First-principles data

Task: estimate the DFT (r2SCAN) result for GeSe in R3m, rhombohedral.
Answer: volume 23.8 Å³ per atom
As measured, GeSe (Pnma) has a volume of 22.91 Å³/atom (diffraction).